First-principles data

## Al<sub>3</sub>PAsSb (Cm, No. 8), +4.5% biaxial strain in the (001) plane, other dimensions held
GW (G0W0@PBE) results
computed lowest direct bandgap: 1.722 eV

## CuLiClBr (P3m1, No. 156)
GW (G0W0@PBE) results
computed lowest direct bandgap: 2.602 eV

## NiMnCo<sub>2</sub>Fe<sub>2</sub> (P4/mmm, No. 123)
MACE-MPA-0 (machine-learned potential) results
remark: without LO-TO splitting
ω<sub>max</sub>(Γ): 241 1/cm

## ordered MoS<sub>1.5</sub>Te<sub>0.5</sub> (Imm2, No. 44), +0.8% uniaxial strain along [100]
LDA results
direction-averaged hole mass m<sub>h</sub> (harmonic mean): 2.506 m_0

## ordered InTe<sub>0.5</sub>S<sub>0.5</sub> (Fmmm, No. 69)
MACE-MPA-0 (machine-learned potential) results
lowest q = 0 optical phonon frequency ν<sub>opt</sub> (minus sign if imaginary): -28.88 1/cm

## BFO (R3c, No. 161), spins ferromagnetic
r2SCAN results
DOS within ~0.2 eV of E<sub>F</sub>: 0.300 states/eV per atom
spin polarization around the Fermi energy: -28.48 %
largest single-site spin moment (m<sub>max</sub>): 3.732 μB
measured: BiFeO3 (rhombohedrally distorted perovskite, R3c): ordered moment 4.11 μB (single crystal, for Fe)

## ordered Sn<sub>0.5</sub>Si<sub>0.5</sub>O<sub>2</sub> (P2<sub>1</sub>, No. 4)
B3LYP results
computed lowest direct bandgap: 5.244 eV

## Ga<sub>2</sub>MnTa<sub>3</sub>C (Fd-3m, No. 227)
PBE results
largest single-site spin moment (m<sub>max</sub>): 2.150 μB